formula; symmetry; system; method; remark; result; experiment
HfGe2TiO8; Pmm2, no. 25; ε = +3% along [010], all other strain components zero; PET-OMat-S+D3(BJ) (machine-learned potential); -; "E_strain 6.475 meV atom⁻¹; uniaxial tensile stress (negative in compression) 5.987 GPa"; -
stishovite (silicon dioxide); P4_2/mnm, no. 136; -; DFT (LDA); -; "a 4.171 Å; lattice parameter c 2.677 Å; calculated density 4.283 g/cm³; mean NN distance 1.763 Å; minimum first-shell distance around O 1.763 Å; distance from oxygen to the furthest atom in its first coordination sphere 1.802 Å"; a = 4.177, c = 2.666 Å (diffraction), density 4.289 g/cm³ (stishovite)
rock salt tin monoarsenide; Fm-3m, no. 225; -; DFT (LDA); -; incompressibility 76 GPa; -
Sb2S3 (antimony(III) sulfide); Pnma, no. 62; under uniaxial strain of -1.5% in the [010] direction; CHGNet 0.3.0+D3(BJ) (machine-learned potential); -; cell volume per atom 21.6 A^3/atom; unstrained Sb2S3 (Pnma): volume 24.37 Å³/atom (diffraction)
GaInN2; Pm, no. 6; -; PET-OMat-S (machine-learned potential); -; enthalpy of formation 0.16 eV/atom; -
WMoSTe3; P3m1, no. 156; under uniaxial strain of -2% in the [1-100] direction; rVV10; -; mean transverse strain ε_trans 0.435 %; -
ZrSnS4; -; sheet, +0.8% uniaxial strain in its plane, at right angles to a shortest lattice vector; HSE06@PBE; -; electron affinity χ 6.02 eV; -
NbRu2Ag; Fm-3m, no. 225; -; DFT-PBEsol; without LO-TO splitting; highest-frequency Γ mode without LO–TO splitting 203 cm⁻¹; -
RhNi2Al3; P-3m1, no. 164; -; LAK; -; N(E) within ~0.2 eV of E_F 0.574 states/eV per atom; -
Zn2ZrTiO6; R3, no. 146; -; DFT (LDA); doubtful; electron effective mass 3.18 m0; -
Na3NbO8; I-42m; +2% biaxial strain in the (001) plane; DFT-PBE; -; electron effective mass 2.40 m0; -
V3O2F4; Pmn2_1, no. 31; -; DFT-PBE; -; maximum spin magnetic moment on a single atom 2.220 μB; -
Au4Zn; R-3m, no. 166; biaxially strained by +2.4% in the (0001) plane; DFT-PBE; -; "a 2.999 Å; lattice parameter c 33.87 Å; calculated density 16.11 g/cm³; mean NN distance 2.793 Å; minimum first-shell distance around Zn 2.709 Å; distance from zinc to the furthest atom in its first coordination sphere 2.999 Å"; -
TiVO4; P2_1/c, no. 14; (001) in-plane biaxial strain of -1.5%, no out-of-plane cell relaxation; TPSS; -; "N(E) within ~0.4 eV of E_F 0.348 states/eV per atom; near-E_F spin polarization 96.74 %; maximum spin magnetic moment on a single atom 0.951 μB"; -
MgZnSiO4; Imma; +2.4% uniaxial strain along [001], other dimensions held; DFT-PBEsol; -; theoretical lowest direct band-gap energy E_dir 2.954 eV; -
PbAsO3; Fm-3m, no. 225; at 8 GPa; MACE-MPA-0 (machine-learned potential); -; lowest zone-center optical phonon frequency (negative if imaginary) -130.4 cm⁻¹; -
In2AsSb; R3m; -1% uniaxial strain along [1-100]; MACE-MPA-0 (machine-learned potential); -; "E_strain 0.503 meV atom⁻¹; uniaxial tensile stress (negative in compression) -0.491 GPa"; -
rock salt thallous iodide; -; biaxially strained by -0.5% in the (001) plane; DFT (LDA); -; one-third of the trace of the high-frequency dielectric tensor 5.897; unstrained TlI (Cmcm): electronic permittivity 7.7 (square of refractive index, labelled sodium D line)
Na4SiGeO6; Cm, no. 8; at 3 GPa; PBEsol0; -; theoretical lowest direct band-gap energy E_dir 6.093 eV; -
SbGa4As5; I-4, no. 82; -; PET-OMat-S+D3(BJ) (machine-learned potential); -; cell volume per atom 25.0 A^3/atom; -
Cu2TlTe2; I4/mmm, no. 139; -; DFT-r2SCAN; -; "a 4.019 Å; lattice parameter c 15.49 Å; calculated density 7.787 g/cm³; mean NN distance 2.811 Å"; c = 15.21 Å (single crystal, single-crystal X-ray diffraction)
MoReSe4; -; sheet; DFT-PBEsol; -; "a 3.186 Å; b 5.678 Å; mean NN distance 2.502 Å; height difference Δz between the highest and lowest atoms 3.583 Å; minimum first-shell distance around Se 2.484 Å; distance from selenium to the furthest atom in its first coordination sphere 2.575 Å"; -
α-NaVO3; C2/c; -; PBE+U; -; enthalpy of formation -2.38 eV/atom; formation enthalpy -1150 kJ/mol, or -2.38 eV/atom
CoPt2Ni; Pmmm; -4.5% biaxial strain in the (001) plane; DFT (LDA); -; net spin moment 0.63 Bohr magnetons per atom; -